Computed values

Calculations on Ga3As2Sb (space group Cm) with r2SCAN meta-GGA yield a calculated band gap of 0.0 eV. With DFT (PBEsol), we obtain for tetragonal SrVPb2 (space group I4/mmm) a density of states within about 0.2 eV of the Fermi level of 0.952 states/eV per atom. With revPBE+D3, we obtain for tetragonal Ag2InGaSe4 (space group I-4) (+2.4% biaxial strain in the (110) plane) a calculated smallest direct gap of 0.354 eV. In the lab, unstrained AgGa0.5In0.5Se2 (alloy, I-42d) shows a band gap of 1.4 eV (optical transmission edge). Calculations on K2Ca2AsBi (space group P4mm) (on the lattice of K2Ca2AsSb) with DFT (PBE) yield a calculated smallest direct gap of 1.067 eV. With rVV10, we obtain for tetragonal CrBr2 (space group P42/mnm) (at 3 GPa) a volume of 25 Å³ per atom. With HSE06@PBE, we obtain for tetragonal MgCdTe2 (space group P-4m2) a calculated smallest direct gap of 2.079 eV. With DFT-LDA, we obtain for trigonal Ga2AlAs3 (space group P3m1) (remark: doubtful) a density of 4.868 g/cm³. With DFT-LDA, we obtain for BaHfN2 (space group R3m) (+1.2% biaxial strain in the (0001) plane) an energy relative to the unstrained cell of 3.445 meV/atom and a mean in-plane stress, positive in tension of 2.397 GPa. With DFT (PBEsol), we obtain for monoclinic Cs2O6IBr (space group Cm) (remark: doubtful) a calculated band gap of 3.1 eV. With PET-OMat-S (machine-learned potential), we obtain for Pt2Ni2GeSi3 (space group Pm) a volume of 14 Å³ per atom. Calculations on orthorhombic SnSi3C4 (space group Amm2) (+4.5% uniaxial strain along [001]) with revPBE yield a volume of 12 Å³ per atom. With SevenNet-l3i5 (machine-learned potential), we obtain for rhombohedral Cu2NbBiO6 (space group R-3) (remark: without LO-TO splitting) a highest zone-center phonon frequency of 648 cm⁻¹. With DFT-LDA, we obtain for ZrWSiN (space group R3m) (on the lattice of ZrTaSiN) a mean distance to the nearest neighbour of 2.273 Å and a mean distance from the W site to its 3 nearest neighbours of 2.122 Å. Calculations on fluorite-type PtSn2 (space group Fm-3m) with MACE-MPA-0 (machine-learned potential) yield a bulk modulus of 84 GPa. Calculations on cubic Li2AuSn (space group F-43m) with PET-MAD-S 1.6 (machine-learned potential) yield a formation energy of -0.5 eV per atom. With rSCAN, we obtain for orthorhombic CrSBr (space group Pmmn) (+0.8% uniaxial strain along [001]) a net magnetic moment of 1.0 μB per atom. In the lab, unstrained CrSBr (orthorhombic layered van der Waals, Pmmn) shows a saturation moment per atom of 0.9167 μB (single crystal, in a saturating field, magnetization). Calculations on CsCl-type MgPd with r2SCAN+rVV10 (remark: doubtful) yield a mean Fermi velocity of 6.338 10⁵ m/s. With DFT (PBE), we obtain for tetragonal Pb2F2ClBr (space group P4mm) (+1.5% uniaxial strain along [100]) a lowest optical phonon at the zone centre (negative if imaginary) of 14.72 cm⁻¹, a mean electronic relative permittivity of 4.786 and a long-wavelength refractive index (mean over directions) of 2.188. With r2SCAN+rVV10, we obtain for FeSi-type RuSi (space group P213) a volume of 13 Å³ per atom. With PET-OMat-S (machine-learned potential), we obtain for hexagonal TiWGe (space group P-62m) (remark: without LO-TO splitting) a highest zone-center phonon frequency of 302 cm⁻¹. Calculations on In2PAs (space group P-4m2) with PBEsol+D3 yield a volume of 27 Å³ per atom. Calculations on hexagonal PbCdSe2 (space group P-6m2) with rev-vdW-DF2 yield a density of states within about 0.2 eV of the Fermi level of 0.357 states/eV per atom. With DFT (PBEsol), we obtain for cubic perovskite NiAgF3 (remark: doubtful) a density of 6.298 g/cm³, a mean distance to the nearest neighbour of 2.107 Å, a lattice constant a of 3.892 Å and a mean distance from the Ag site to its 12 nearest neighbours of 2.752 Å. In experiments on it, a = 3.936 Å (cubic perovskite). Calculations on monoclinic CuIn2Sn2 (space group C2/c) (-1.5% uniaxial strain along [010]) with MACE-MPA-0 (machine-learned potential) yield a volume of 24 Å³ per atom. With PET-OMAD-S (machine-learned potential), we obtain for trigonal HfMoN2 (space group P-3m1) a lowest optical phonon at the zone centre (negative if imaginary) of 133.9 cm⁻¹. With DFT (PBE), we obtain for rhombohedral GaYO3 (space group R-3c) a calculated band gap of 3.8 eV. With PBE+SOC, we obtain for cubic TaW2Nb (space group F-43m) (on the lattice of TaW2Mo) a density of states within about 0.2 eV of the Fermi level of 0.642 states/eV per atom and a mean Fermi velocity of 7.089 10⁵ m/s. Calculations on C11b Cr2Al (space group I4/mmm) (+2% uniaxial strain along [110], other dimensions held) with DFT (PBE) yield a calculated band gap of 0.0 eV. With DFT-LDA, we obtain for Sc2AlN3 (space group I4/mmm) a density of 4.339 g/cm³, a mean distance to the nearest neighbour of 2.080 Å, a lattice constant a of 3.074 Å, a lattice constant c of 12.88 Å and a mean distance from the Al site to its 6 nearest neighbours of 2.135 Å. Calculations on Sb2Te3 (space group R-3m) (at 2 GPa) with PBE+D3(BJ) yield a volume of 30 Å³ per atom. When Sb2Te3 (R-3m) at ambient pressure is measured, the volume is 31.24 Å³/atom (diffraction). Calculations on Sr2CdWO6 (space group Imm2) with r2SCAN meta-GGA yield a lattice constant a of 5.812 Å, a lattice constant b of 8.223 Å, a lattice constant c of 5.837 Å, a density of 6.756 g/cm³ and a mean distance to the nearest neighbour of 2.101 Å. With DFT (PBEsol), we obtain for orthorhombic Si3GeSn2 (space group Imm2) a density of states within about 0.2 eV of the Fermi level of 0.081 states/eV per atom.